Calculated properties

LDA run on BaYMn₂O₅ (P4/mmm), ferromagnetic order finished: near-Fermi-level density of states (DOS, window half-width ≈ 0.2 eV) = 0.352 states/eV per atom, spin polarization near the Fermi level = -8.13 %, largest local magnetic moment (spin contribution) = 3.373 μB; vs experiment: BaYMn2O5 (P4/nmm): ordered moment 2.91 μB (for Mn, powder neutron diffraction)
WC run on L21 ZnCo₂Ge, lattice parameters set to FeCo₂Ge values finished: near-Fermi-level density of states (DOS, window half-width ≈ 0.2 eV) = 0.655 states/eV per atom, ⟨vF⟩ = 2.584 10⁵ m/s, largest local magnetic moment (spin contribution) = 0.000 μB
r2SCAN run on Zr5CuSn3 (P63/mcm), +3% uniaxial strain along [0001], other dimensions held finished: avg. NN distance rNN = 2.866 Å, d_min(Zr–first shell) = 2.714 Å, maximum first-shell bond length around zirconium = 3.221 Å
SevenNet-l3i5 (machine-learned potential) run on Cs₂LiVO₄ (Cmc2₁) finished: atomic volume = 20.0 Å^3/atom; vs experiment: volume 19.02 Å³/atom (diffraction)
HSE06 run on ScBN₂ (P-3m1) finished: calculated bandgap = 0.00 eV
PBE run on MgInAlO₄ (R3m), uniaxial strain ∥ [1-100]: +2% finished: a-axis length = 3.360 Å, cell length c = 25.27 Å, mass per unit volume = 4.704 g cm⁻³, avg. NN distance rNN = 1.960 Å, d_min(O–first shell) = 1.866 Å, maximum first-shell bond length around oxygen = 2.224 Å
HSE03 run on KLaV₂O₆ (P4/mmm) finished: largest local magnetic moment (spin contribution) = 0.870 μB
r2SCAN run on Sc₂Ga₂AlN₅ (R3m) finished: calculated direct band gap = 1.804 eV